Calculated properties

Calculations on YAcSeS₂ (space group Cmc2₁) with r2SCAN+rVV10 yield a volume per atom of 26.5 Å^3/atom.
Calculations on CsCuZn₂Se₃ (space group P4₂/mmc) with hybrid DFT (HSE06) yield a volume per atom of 25.3 Å^3/atom.
Calculations on FeWO₄ (space group F4̄3m) with DFT (PBE) yield a volume per atom of 26.4 Å^3/atom. When FeWO4 (P2/c) is measured, the volume is 11.25 Å³/atom (diffraction).
Calculations on Mn2B (space group P4/mmm) with DFT (r2SCAN) yield a volume per atom of 11.9 Å^3/atom. In experiments on Mn2B (I4/mcm), the volume is 9.29 Å³/atom (diffraction).
With r2SCAN+U, we obtain for Co₂VO₅ (space group C2/c) a volume per atom of 11.9 Å^3/atom.
With DFT (PBE), we obtain for PbCl4 (space group P21/c) a volume per atom of 33.4 Å^3/atom. Experimentally, PbCl4 (C2/c) has a volume of 30.40 Å³/atom (150 K, diffraction).
With DFT (PBE), we obtain for KMn₂O₄ (space group C2/m) a volume per atom of 13.4 Å^3/atom.
Calculations on KAgO₂ (space group Pmmm) with DFT (r2SCAN) yield a volume per atom of 15.7 Å^3/atom.
Calculations on Ba₂Si (space group P6₃/mmc) with DFT (PBE) yield a volume per atom of 36.7 Å^3/atom.
With DFT (r2SCAN), we obtain for CeNiIr4 (space group R3m) a volume per atom of 16.2 Å^3/atom.
Calculations on Rb₂Te₂ (space group P6̄2m) with r2SCAN+rVV10 yield a volume per atom of 46.6 Å^3/atom.
Calculations on LuBN₂ (space group R3̄c) with r2SCAN+rVV10 yield a volume per atom of 10.4 Å^3/atom.
Calculations on AgAu₄I₅ (space group I4̄2m) with HSE06+D3 yield a volume per atom of 30.6 Å^3/atom.
Calculations on CaTaN₂ (space group R3̄m) with DFT (r2SCAN) yield a volume per atom of 12.0 Å^3/atom.
With DFT (r2SCAN), we obtain for TaVNi (space group Cmcm) a volume per atom of 13.9 Å^3/atom.
With DFT (PBE), we obtain for BaCoF₄ (space group Cmc2₁) a volume per atom of 15.5 Å^3/atom. Measurements on BaCoF4 (Cmc21) find a volume of 15.02 Å³/atom (diffraction).
With r2SCAN+rVV10, we obtain for SiH₂S (space group C2/m) a volume per atom of 15.0 Å^3/atom.
With DFT (r2SCAN), we obtain for ScSbO₄ (space group I4₁/a) a volume per atom of 11.2 Å^3/atom.
Calculations on Cs₃LaBi₂ (space group Ibam) with DFT (r2SCAN) yield a volume per atom of 56.9 Å^3/atom.
With r2SCAN+rVV10, we obtain for TlMnCrO4 (space group Pmmn) a volume per atom of 13.4 Å^3/atom.
Calculations on VS₂Br₂ (space group C2/m) with r2SCAN+rVV10 yield a volume per atom of 23.2 Å^3/atom.
Calculations on Ti4WSi3 (space group I4/mcm) with DFT (PBE) yield a volume per atom of 15.2 Å^3/atom.
With DFT (r2SCAN), we obtain for LiCuO2 (space group C2/m) a volume per atom of 9.3 Å^3/atom.
With DFT (r2SCAN), we obtain for CoNiPt₄ (space group C2/m) a volume per atom of 14.1 Å^3/atom.
With hybrid DFT (HSE06), we obtain for RbAu₃S₂ (space group P3̄m1) a volume per atom of 30.9 Å^3/atom.
Calculations on Ti₆OsSi (space group Pm3̄) with DFT (r2SCAN) yield a volume per atom of 15.7 Å^3/atom.
Calculations on Rb₃Y₃Te₂S₄ (space group P3̄m1) with r2SCAN+rVV10 yield a volume per atom of 30.0 Å^3/atom.
With r2SCAN+U, we obtain for MgCo₂V₂O₈ (space group C2/m) a volume per atom of 11.0 Å^3/atom.
With DFT (PBE), we obtain for Pt₂Al (space group Fm3̄m) a volume per atom of 16.5 Å^3/atom.
Calculations on TlLuF6 (space group R-3) with DFT (r2SCAN) yield a volume per atom of 16.9 Å^3/atom.
With DFT (PBE), we obtain for La₂Cu₁₁Ga₆ (space group R3̄m) a volume per atom of 15.5 Å^3/atom.
With DFT (r2SCAN), we obtain for EuPdAs (space group P63/mmc) a volume per atom of 22.1 Å^3/atom.